crystal, symmetry, system, functional, result, observed
SnSi7, Amm2, -2% biaxial strain in the (001) plane, r²SCAN, a-axis length 3.864 Å; lattice parameter b 7.739 Å; lattice constant c 11.34 Å; crystal density 3.088 g/cm³; mean distance to the closest neighbouring atom 2.363 Å; distance from tin to the closest atom in its first coordination shell 2.492 Å, -
Bi3 S1 Sb1 Te5, #1, -, r2SCAN+D3(BJ), a-axis length 4.312 Å; lattice parameter b 7.442 Å; lattice constant c 10.62 Å; crystal density 7.120 g/cm³; mean distance to the closest neighbouring atom 2.936 Å; distance from sulfur to the closest atom in its first coordination shell 2.545 Å, -
BaSrHf2O6, P4/mmm, at 7.5 GPa, GGA-PBE, a-axis length 4.120 Å; lattice constant c 8.238 Å; crystal density 8.051 g/cm³; mean distance to the closest neighbouring atom 2.221 Å; distance from oxygen to the closest atom in its first coordination shell 2.034 Å; maximum distance from O to its first-shell neighbors 2.086 Å, -
In1 Pd2 Sr2, #15, -, r²SCAN, "a-axis length 10.46 Å; lattice parameter b 6.049 Å; lattice constant c 8.355 Å; crystal density 6.501 g/cm³; mean distance to the closest neighbouring atom 2.939 Å; ∠(a, c) of the conventional cell 103.7 °", "a = 10.487, b = 6.035, c = 8.306 Å (Crystal structure determination, on the paper's own axes)"
B8 Ta3 V3, #8, -2.4% isotropic strain within the (001) plane, r²SCAN, a-axis length 13.68 Å; lattice parameter b 2.982 Å; lattice constant c 6.443 Å; crystal density 10.13 g/cm³; mean distance to the closest neighbouring atom 1.979 Å; distance from tantalum to the closest atom in its first coordination shell 2.287 Å, -
Cu1 Na1 O1, #139, -3.6% isotropic strain within the (001) plane, GGA-PBE, a-axis length 8.570 Å; lattice constant c 4.853 Å; crystal density 3.821 g/cm³; mean distance to the closest neighbouring atom 1.983 Å; distance from sodium to the closest atom in its first coordination shell 2.299 Å; maximum distance from Na to its first-shell neighbors 2.432 Å, "unstrained Cu1 Na1 O1 (I4/mmm): a = 8.87, c = 4.67 Å (diffraction)"
S1 Se1 Sn2, #31, -, rev-vdW-DF2, a-axis length 4.112 Å; lattice parameter b 11.51 Å; lattice constant c 4.402 Å; crystal density 5.554 g/cm³; mean distance to the closest neighbouring atom 2.713 Å, -
Fe1 Ni1 Si1 V1, #119, under 16 GPa, GGA-PBE, a-axis length 3.996 Å; lattice constant c 5.392 Å; crystal density 7.468 g/cm³; mean distance to the closest neighbouring atom 2.410 Å, -
Mo1 Ru3, #156, under uniaxial strain of +2% in the [0001] direction, r²SCAN, a-axis length 2.716 Å; lattice constant c 35.70 Å; crystal density 11.63 g/cm³; mean distance to the closest neighbouring atom 2.686 Å; distance from molybdenum to the closest atom in its first coordination shell 2.716 Å; maximum distance from Mo to its first-shell neighbors 3.002 Å, -
Al1 Ga1 In1 N3, #8, under uniaxial strain of +1% in the [100] direction, GGA-PBE, a-axis length 12.23 Å; lattice parameter b 3.288 Å; lattice constant c 7.890 Å; crystal density 5.498 g/cm³; mean distance to the closest neighbouring atom 1.973 Å; distance from gallium to the closest atom in its first coordination shell 1.967 Å, -
Mo3 S8 Ta1, #187, under uniaxial strain of +3% in the [0001] direction, r2SCAN+D3(BJ), a-axis length 3.206 Å; lattice constant c 25.32 Å; crystal density 5.343 g/cm³; mean distance to the closest neighbouring atom 2.418 Å; distance from sulfur to the closest atom in its first coordination shell 2.411 Å; maximum distance from S to its first-shell neighbors 2.441 Å, -
rhombohedral BiFeO3, -, under 15 GPa, GGA-PBE, a-axis length 5.500 Å; lattice constant c 13.10 Å; crystal density 9.083 g/cm³; mean distance to the closest neighbouring atom 2.010 Å; distance from oxygen to the closest atom in its first coordination shell 1.929 Å; maximum distance from O to its first-shell neighbors 2.368 Å, "BiFeO3 (rhombohedral R3c) at ambient pressure: density = 8.33 g/cm³ (powder, X-ray density, XRD Rietveld); BiFeO3 (rhombohedrally distorted perovskite, R3c) at ambient pressure: a = 5.571, c = 13.858 Å (single crystal, hexagonal setting, single-crystal diffraction)"
F2 V1, #136, -0.5% isotropic strain within the (001) plane, GGA-PBE, a-axis length 4.805 Å; lattice constant c 3.300 Å; crystal density 3.877 g/cm³; mean distance to the closest neighbouring atom 2.086 Å; distance from fluorine to the closest atom in its first coordination shell 2.086 Å; maximum distance from F to its first-shell neighbors 2.108 Å, "unstrained F2 V1 (rutile, P42/mnm): a = 4.8, c = 3.24 Å (X-ray diffraction); unstrained F2 V1 (tetragonal, P42/mnm): density = 3960 kg/m³"
Hf1 S2 Se2 Sn1, #156, -, r2SCAN+D3(BJ), a-axis length 3.715 Å; lattice constant c 12.15 Å; crystal density 5.936 g/cm³; mean distance to the closest neighbouring atom 2.603 Å, -
La2 O7 Ti1 Zr1, #36, under uniaxial strain of -1% in the [100] direction, GGA-PBEsol, a-axis length 3.949 Å; lattice parameter b 26.83 Å; lattice constant c 5.603 Å; crystal density 5.917 g/cm³; mean distance to the closest neighbouring atom 2.029 Å; distance from titanium to the closest atom in its first coordination shell 1.759 Å, -
Co1 Fe1, #221, under uniaxial strain of -1% in the [111] direction, GGA-PBEsol, a-axis length 2.792 Å; crystal density 8.757 g/cm³; mean distance to the closest neighbouring atom 2.398 Å; distance from cobalt to the closest atom in its first coordination shell 2.398 Å; maximum distance from Co to its first-shell neighbors 2.425 Å; mean lateral strain ε_lat 0.222 %, "unstrained Co1 Fe1 (wairauite, Pm-3m): a = 2.86 Å, density = 8.2 g/cm³"
Se1 Te1 Zr1, #156, -, PBE+D3(BJ), a-axis length 3.801 Å; lattice constant c 6.346 Å; crystal density 6.229 g/cm³; mean distance to the closest neighbouring atom 2.749 Å, -
N3 Nb2 Ta1, #38, under uniaxial strain of +0.75% in the [100] direction, GGA-PBEsol, a-axis length 2.884 Å; lattice parameter b 2.927 Å; lattice constant c 15.21 Å; crystal density 10.57 g/cm³; mean distance to the closest neighbouring atom 2.215 Å; distance from nitrogen to the closest atom in its first coordination shell 2.206 Å, -
In2 S1 Se1, #187, -, PBE+D3(BJ), a-axis length 3.945 Å; lattice constant c 16.42 Å; crystal density 5.114 g/cm³; mean distance to the closest neighbouring atom 2.592 Å; distance from indium to the closest atom in its first coordination shell 2.548 Å; maximum distance from In to its first-shell neighbors 2.791 Å, -
Pd3P2S8, P-3m1, -1.5% uniaxial strain along [1-100], PBE+D3(BJ), a-axis length 6.722 Å; lattice constant c 7.285 Å; crystal density 3.677 g/cm³; mean distance to the closest neighbouring atom 2.111 Å; distance from phosphorus to the closest atom in its first coordination shell 1.915 Å; maximum distance from P to its first-shell neighbors 2.125 Å, "unstrained Pd3P2S8 (P-3m1): a = 6.836, c = 7.239 Å (diffraction)"
Mo1 Ni2 O8 W1, #12, -, PBE+U, "a-axis length 9.725 Å; lattice parameter b 8.847 Å; lattice constant c 7.840 Å; ∠(a, c) of the conventional cell 114.5 °", -
Au1 Cd1 Sb1, #129, under 4 GPa, DFT-LDA, a-axis length 4.964 Å; lattice constant c 5.524 Å; crystal density 10.52 g/cm³; mean distance to the closest neighbouring atom 2.762 Å; distance from antimony to the closest atom in its first coordination shell 2.762 Å; maximum distance from Sb to its first-shell neighbors 2.927 Å, -
low quartz (SiO2), -, -2% isotropic strain within the (0001) plane, GGA-PBEsol, a-axis length 4.859 Å; lattice constant c 5.473 Å; crystal density 2.674 g/cm³; mean distance to the closest neighbouring atom 1.620 Å; distance from silicon to the closest atom in its first coordination shell 1.620 Å; maximum distance from Si to its first-shell neighbors 1.625 Å, "unstrained SiO2 (quartz, P3121): a = 4.91, c = 5.394 Å; unstrained SiO2 (α-quartz (low quartz), P3121): density = 2.65 g/cm³"
Hf9 Mn1 P1 Re3, #194, -, GGA-PBE, a-axis length 8.492 Å; lattice constant c 8.541 Å, -